{"formula": "orthorhombic PtSi", "sg": "Pnma", "case": "(001) surface, 11.8 Å film", "xc": "PBEsol", "work function [eV]": 4.8, "observed": "PtSi (Pnma): work function 5.4 eV (300 K)"}
{"formula": "monoclinic BiSb3Te6", "sg": "Cm, monoclinic", "case": "neutral vacancy on the tellurium sublattice (V(Te)) (next to 2 Bi), 30-site supercell", "xc": "PBE+D3", "remark": "doubtful: the average over energy may be far from the value at the Fermi level itself, and can even change the other way", "density of states within about 0.4 eV of the Fermi energy [states/eV per atom]": 0.183}
{"formula": "LiAlS2", "sg": "R3m", "case": "(11-20) surface, 7.6 Å film", "xc": "PBE+D3(BJ)", "electron affinity χ [eV]": 3.7}
{"formula": "Ga3PBi2", "sg": "Imm2", "case": "(100) surface, 6.4 Å film", "xc": "PBEsol", "work function [eV]": 4.6}
{"formula": "tetragonal tin(II) tungstate", "sg": "I4_1md, tetragonal", "case": "(110) surface plane, 9.5-Å-thick slab", "xc": "optB86b-vdW", "electron affinity χ [eV]": 4.4}
{"formula": "cubic CeLaMg2", "sg": "Fm-3m, cubic", "case": "(110) surface plane, 5.4-Å-thick slab", "xc": "WC", "density of states within about 0.2 eV of the Fermi energy [states/eV per atom]": 2.711, "DOS spin polarization near EF [%]": 46.01, "largest on-site spin moment [μ_B]": 0.814}
{"formula": "c-elemental silicon", "case": "neutral vacancy (V(Si)), 32-site supercell", "xc": "HSE03", "remark": "doubtful", "total spin magnetic moment of the cell [μ_B]": 0.500, "largest on-site spin moment [μ_B]": 0.039}
{"formula": "orthorhombic Al3SnTiW", "sg": "Fdd2, orthorhombic", "xc": "PET-OMAD-S (machine-learned potential)", "ΔHf [eV/atom]": 0.1}
{"formula": "Co", "sg": "Fm-3m", "case": "(001) surface, 8.7 Å film", "xc": "PBEsol", "density of states within about 0.2 eV of the Fermi energy [states/eV per atom]": 1.155, "DOS spin polarization near EF [%]": -75.78, "largest on-site spin moment [μ_B]": 1.897}
{"formula": "monoclinic ordered W0.5Mo0.5S1.25Se0.75", "sg": "Cm, monoclinic", "case": "indium substituting for molybdenum (In(Mo)) (next to 5 S and 1 Se), 1 of 4 replaced", "xc": "PBE", "remark": "doubtful: it includes the strain energy of another functional's geometry", "ΔE_sub [eV]": 5.0}
{"formula": "4H-stannic sulfide", "sg": "P6_3mc, hexagonal", "case": "free-standing 2D crystal, 4 layers thick", "xc": "HSE06@PBE", "remark": "doubtful", "ionization potential (IP) [eV]": 7.2, "observed": "SnS2 (P-3m1): ionisation energy 6.54 eV"}
{"formula": "ScInAlN3", "sg": "P3m1", "case": "Ti substituting for In, under -1.5% of biaxial strain in the (0001) plane, 1 in 4", "xc": "PBEsol", "remark": "doubtful", "total spin magnetic moment of the cell [μ_B]": 0.120, "largest on-site spin moment [μ_B]": 0.077}
{"formula": "wurtzite zinc telluride", "sg": "P6_3mc, hexagonal", "case": "(10-10) surface plane, 15.1-Å-thick slab", "xc": "WC", "theoretical smallest direct gap [eV]": 1.427, "observed": "ZnTe (P63mc): band gap 2.3 eV (nanostructure, micro-photoluminescence of single nanowires at room temperature)"}
{"formula": "chalcopyrite AISe", "case": "(110) surface plane, 8.6-Å-thick slab", "xc": "PBE", "electron affinity χ [eV]": 4.5}
{"formula": "tetragonal CGe2O2", "sg": "I-4m2, tetragonal", "xc": "PBE+D3(BJ)", "mean atomic volume [A^3/atom]": 12}
{"formula": "orthorhombic copper germanium selenide", "sg": "Imm2, orthorhombic", "case": "(100) surface plane, 6.0-Å-thick slab", "xc": "r2SCAN", "specific surface energy [J/m^2]": 0.4}
{"formula": "cubic elemental iron", "sg": "Fm-3m, cubic", "case": "(001) surface plane, 8.5-Å-thick slab", "xc": "PBEsol", "remark": "doubtful", "mean nearest-neighbor separation [Å]": 2.355, "z_max − z_min of the slab's atomic positions [Å]": 6.668, "shortest interatomic distance [Å]": 2.342}
{"formula": "monoclinic C6HfNbTa4", "sg": "P2/m, monoclinic", "xc": "PBEsol", "length of lattice vector a [Å]": 5.474, "lattice constant b [Å]": 3.161, "lattice constant c [Å]": 7.733}
{"formula": "Sc2ZrAs2Se2", "sg": "Pmmm", "xc": "LDA", "density of states within about 0.4 eV of the Fermi energy [states/eV per atom]": 0.359}
{"formula": "monoclinic O8SiTiZr2", "sg": "C2/m, monoclinic", "xc": "MACE-MPA-0 (machine-learned potential)", "ΔHf [eV/atom]": -3.1}
{"formula": "monoclinic ordered In0.5Al0.25Ga0.25Se0.5Te0.5", "sg": "Pm, monoclinic", "xc": "PET-OMat-S+D3(BJ) (machine-learned potential)", "mean atomic volume [A^3/atom]": 30}
{"formula": "HfZrSnSe6", "sg": "P312", "xc": "PET-OMat-S+D3(BJ) (machine-learned potential)", "bulk elastic modulus [GPa]": 38}
{"formula": "rhombohedral Al2Ga2GePd", "sg": "R3m, rhombohedral", "case": "(11-20) surface plane, 8.6-Å-thick slab", "xc": "MACE-MPA-0 (machine-learned potential)", "specific surface energy [J/m^2]": 0.7}
{"formula": "chalcopyrite Ga0.5Al0.5P", "case": "neutral phosphorus-on-gallium antisite defect (P(Ga)), 32-atom host supercell, chemical potentials taken from the elemental phases", "xc": "SevenNet-0 (machine-learned potential)", "defect formation energy [eV]": 1.4}
{"formula": "monoclinic zinc tungsten oxide", "case": "(001) surface plane, 12.3-Å-thick slab", "xc": "PBEsol", "theoretical E_gap [eV]": 2.7}
{"formula": "hexagonal Co3Ge2SiTi3", "sg": "P-6, hexagonal", "xc": "MACE-MPA-0 (machine-learned potential)", "bulk elastic modulus [GPa]": 181}
{"formula": "orthorhombic BaO6PbTi2", "sg": "Imm2, orthorhombic", "xc": "revPBE", "mean atomic volume [A^3/atom]": 14}
{"formula": "hexagonal ordered Hf0.5Zr0.5N", "sg": "P-6m2, hexagonal", "case": "(11-20) surface plane, 6.3-Å-thick slab", "xc": "PBEsol", "work function [eV]": 3.8}
{"formula": "orthorhombic titanium monosilicide", "sg": "Cmmm, orthorhombic", "case": "(100) surface plane, 5.5-Å-thick slab", "xc": "PBE", "mean nearest-neighbor separation [Å]": 2.647, "z_max − z_min of the slab's atomic positions [Å]": 3.699, "shortest interatomic distance [Å]": 2.639}
{"formula": "tetragonal ordered BaHf0.5Zr0.5O3", "sg": "P4/mmm, tetragonal", "case": "indium substituting for hafnium (In(Hf)), 1 of 4 replaced", "xc": "RPBE", "remark": "doubtful", "total spin magnetic moment of the cell [μ_B]": 0.019, "largest on-site spin moment [μ_B]": 0.001}
{"formula": "Mo2W", "case": "slab cut parallel to the (010) plane, approx. thickness: 9 Å, orientation: {110} (parent cubic basis), substitution: Re for outermost Mo", "xc": "PBEsol", "density of states within about 0.2 eV of the Fermi energy [states/eV per atom]": 0.929}
{"formula": "trigonal AlB3GaInN3P3", "sg": "P3, trigonal", "xc": "BLYP", "reciprocal of the direction-averaged inverse hole effective mass [m0]": 0.432}